| formula | space group | case | theory | remark | result | expt. |
|---|---|---|---|---|---|---|
| Hg3AsSe4I | P63mc | sheet, 2 layers | CHGNet 0.3.0+D3(BJ) (machine-learned potential) | - | energy of cleavage 0.37 J/m² | - |
| rutile-type SiO₂ | - | (100) slab, 16.9 Å film | PBE0@PBE | - | theoretical smallest valence-to-conduction band gap at the same k-point 7.272 eV | bulk SiO2 (P42/mnm): optical gap 8.75 eV (single crystal, 290 K, optical absorption threshold) |
| HfSnS₂Se₂ | P3m1, no. 156 | substitutional Bi impurity at the Sn site (BiSn), 1 in 4 | PBE | doubtful: the moment doesn't fit the electron count, so bands are partly filled on this k-mesh | M_tot per cell 0.552 μB; largest local spin magnetic moment μ_spin 0.079 μB | - |
| GaAlAs2 | P3m1 | - | SevenNet-l3i5+D3(BJ) (machine-learned potential) | - | volume per atom 22.9 Å^3/atom | - |
| Mg2ZnCl6 | - | sheet | PBEsol | - | electron affinity χ 3.01 eV | - |
| ordered Cd₀.₅Zn₀.₅Te | R3m, no. 160 | (11-20) slab, 9.0 Å film | PBE | - | electron affinity χ 3.75 eV | - |
| CoCu | C2/m | - | PET-OMat-S (machine-learned potential) | - | bulk modulus 168 GPa | - |
| Co₂TiSnO₆ | R3, no. 146 | - | PBE | doubtful: it includes the strain energy of another functional's geometry | formation energy referenced to the R-3 phases of CoTiO₃ and CoSnO₃ 27.66 meV/atom | - |
| RuIr | R-3m, no. 166 | substitutional Ni impurity at the Ru site (NiRu), 1 in 16 | SevenNet-0 (machine-learned potential) | - | ΔE_sub 0.52 eV | - |
| rhombohedral In₂O₃ | - | substitutional Ge impurity at the In site (GeIn), 1 in 12 | PBE | - | unit cell dimension a 5.551 angstrom; lattice parameter c 14.71 angstrom; mean distance between the dopant and its 6 nearest neighbours 2.003 angstrom; volume change per atom -1.173 % | - |
| TiNiCu | I4mm | - | LDA | - | density of states within about 0.2 eV of the Fermi energy 0.470 states/eV per atom; ⟨v_F⟩ 3.587 10⁵ m/s | - |
| TiTaNbC₃ | I4mm, no. 107 | - | PBE | - | theoretical band gap 0.00 eV | - |
| HfTa2Nb3N6 | Pm | neutral N vacancy (next to 3 Nb and 3 Ta), 24-atom cell, from the pure elements | PET-OMat-S (machine-learned potential) | - | formation energy E_f 2.11 eV | - |
| FeTeSe | Pmn2₁, no. 31 | - | SevenNet-0+D3(BJ) (machine-learned potential) | - | volume per atom 18.1 Å^3/atom | - |
| NbW₂CN₂ | C2, no. 5 | (100) slab, 12.1 Å film | PBEsol | - | workfunction 3.73 eV | - |
| VW2N3 | P-6m2 | neutral N vacancy (next to 6 W), 24-atom cell, from the pure elements | r2SCAN | doubtful: it includes the strain energy of another functional's geometry | formation energy E_f 0.33 eV | - |
| HfGeSi2N4O2 | P1 | - | r2SCAN | doubtful: it includes the strain energy of another functional's geometry | ΔE_f -1.61 eV per atom | - |
| novgorodovaite (CaCH₂O₃Cl) | - | - | PBEsol | - | volume per atom 11.6 Å^3/atom | volume 11.88 Å³/atom (diffraction) |
| YSc2In2N5 | R3m | - | PBEsol | - | theoretical widest DOS gap near the Fermi level E_F 0.678 eV; theoretical energy separation between the highest filled and lowest empty states 0.678 eV | - |
| Ga₂AlSb₃ | Pm, no. 6 | substitutional Pb impurity at the Ga site (PbGa) (site 2 of 4), 1 in 8 | r2SCAN | - | unit cell dimension a 7.632 angstrom; b 4.405 angstrom; lattice parameter c 10.74 angstrom; mean distance between the dopant and its 4 nearest neighbours 2.912 angstrom; volume change per atom 3.487 % | - |
| Co₂CuAl | C2/c, no. 15 | (001) slab, 8.3 Å film | PBEsol | - | magnetic moment 0.58 μB/atom | - |
| wurtzite GaSb | P63mc | (11-20) surface, 4.3 Å film | PBEsol | - | γ_surf 0.45 J/m² | - |
| WRuO4 | Cmmm | (010) surface, 13.7 Å film | vdW-DF-C09 | - | density of states within about 0.2 eV of the Fermi energy 0.464 states/eV per atom | - |
| Na₃Li₃Cl₄I₂ | P2/m, no. 10 | neutral Na vacancy (VNa) (next to 3 Cl and 3 I), 24-atom cell | PBEsol | doubtful: the moment doesn't fit the electron count, so bands are partly filled on this k-mesh | theoretical widest DOS gap near the Fermi level E_F 3.244 eV; theoretical energy separation between the highest filled and lowest empty states 0.000 eV | - |